- tetragonal scheelite BVO: r2SCAN meta-GGA formation enthalpy -2.15 eV atom⁻¹
- IrRuO<sub>4</sub> [#14], 1/1 superlattice: r2SCAN meta-GGA V/N 9.6 Å^3/atom
- 2H-silver: HSE06 hybrid DFT calculated band gap E<sub>g</sub> 0.00 eV [experiment: Ag (Fm-3m): band gap 0 eV (a metal, no gap)]
- ZrTiPt<sub>2</sub>Si<sub>4</sub> [#12], 2/2 superlattice: r2SCAN meta-GGA crystal density 8.359 g/cm3, average nearest-neighbor distance 2.448 Å, lattice parameter a 17.98 Å, unit-cell parameter b 3.674 Å, cell length c 7.719 Å, conventional-cell β 90.01 deg